Simulation summary

BLYP run on Co2Si2Zr (I4/mmm, #139) finished: density of states within about 0.4 eV of the Fermi level = 0.562 states/eV per atom
r²SCAN run on V4GaS8 (F-43m) finished: density of states within about 0.4 eV of the Fermi level = 0.275 states/eV per atom, spin polarisation near the Fermi level = -31.01 %, largest spin moment on one atom = 1.313 μB [experiment: V4GaS8 (R3m): ordered moment = 0.3 μB (for V, the larger of two sites' moments, at 1.5 K, by neutron diffraction, on a powder)]